Calculated properties

PET-MAD-S 1.6 (machine-learned potential) run on rhombohedral ScPt₂Zn₂Ga₂ (space group R3̄m) finished: average volume per atom = 16 A^3/atom
rVV10 run on rhombohedral tellurium disulfide (TeS₂) (space group R3̄m), -2% biaxial strain in the (0001) plane finished: average volume per atom = 25 A^3/atom
DFT (PBEsol) run on WP2 (space group Cmc21), -1% biaxial strain in the (001) plane finished: average volume per atom = 14 A^3/atom; vs lab value: unstrained WP2 (Cmc21): volume 14.64 Å³/atom (diffraction)
DFT (PBEsol) run on Gd4O4SeS (space group C2/m) finished: average volume per atom = 17 A^3/atom
SCAN run on SnSi3 (space group P-4m2) finished: average volume per atom = 23 A^3/atom
rVV10 run on rhombohedral ordered Ga₀.₅Al₀.₅SbS₃ (space group R3m) finished: average volume per atom = 22 A^3/atom
PET-OMat-S (machine-learned potential) run on α-SnS (space group Pnma) finished: average volume per atom = 26 A^3/atom; vs lab value: volume 24.19 Å³/atom (diffraction)
N12-SX run on cristobalite-type aluminum phosphate (space group I4̄), +1.5% uniaxial strain along [100] finished: average volume per atom = 17 A^3/atom; vs lab value: unstrained AlPO4 (P3121): volume 12.89 Å³/atom (diffraction)
DFT (PBEsol) run on orthorhombic ordered Mg₀.₂₅Zn₀.₇₅S₀.₅Se₀.₅ (space group Fmm2) finished: average volume per atom = 22 A^3/atom
DFT (PBEsol) run on β-gallium oxide (space group C2/m), -1% uniaxial strain along [010] finished: average volume per atom = 11 A^3/atom; vs lab value: unstrained Ga2O3 (C2/m): volume 10.44 Å³/atom (273 K, diffraction)
PET-OMat-S (machine-learned potential) run on tetragonal RuPdNi₂ (space group P4/mmm) finished: average volume per atom = 13 A^3/atom
DFT-LDA run on monoclinic ordered In₀.₅Al₁.₅NAs (space group Cm) finished: average volume per atom = 17 A^3/atom
BEEF-vdW run on trigonal MgAu₂ZnGa (space group P3m1) finished: average volume per atom = 20 A^3/atom
DFT (PBEsol) run on orthorhombic Ti₃Si (space group Cmcm) finished: average volume per atom = 15 A^3/atom
GFN1-xTB (tight binding) run on 6H-silicon carbide, +0.8% biaxial strain in the (0001) plane finished: average volume per atom = 11 A^3/atom; vs lab value: unstrained SiC (6-layer polytype, P63mc): volume 10.36 Å³/atom (diffraction)
r2SCAN meta-GGA run on Li5PS (space group P4/mmm), +1.6% uniaxial strain along [001] finished: average volume per atom = 14 A^3/atom
DFT (PBEsol) run on rhombohedral Ba₃In₄O₉ (space group R3̄) finished: average volume per atom = 15 A^3/atom
HSE12s run on tetragonal Nb₅Mo₃ (space group P4/mmm) finished: average volume per atom = 17 A^3/atom
r2SCAN meta-GGA run on orthorhombic PdCuS₂ (space group Pmna) finished: average volume per atom = 18 A^3/atom
PET-OMAD-S (machine-learned potential) run on tetragonal LaBi₂O₄Br (space group P4/mmm), -0.8% uniaxial strain along [100] finished: average volume per atom = 18 A^3/atom
DFT (PBEsol) run on rhombohedral potassium tantalate (KTaO₃) (space group R3̄) finished: average volume per atom = 15 A^3/atom; vs lab value: KTaO3 (Pm-3m): volume 12.69 Å³/atom (298 K, diffraction)
MACE-MPA-0 (machine-learned potential) run on rhombohedral Ge₃C (space group R3̄m), +2.4% biaxial strain in the (0001) plane finished: average volume per atom = 18 A^3/atom
BEEF-vdW run on tetragonal Ti₃MoCuNi (space group I4/mmm) finished: average volume per atom = 15 A^3/atom
LDA+U run on α-PtO2 (space group P-3m1) (remark: doubtful: it relaxed to a cell whose proportions differ from the given one's by over 8%) finished: average volume per atom = 11 A^3/atom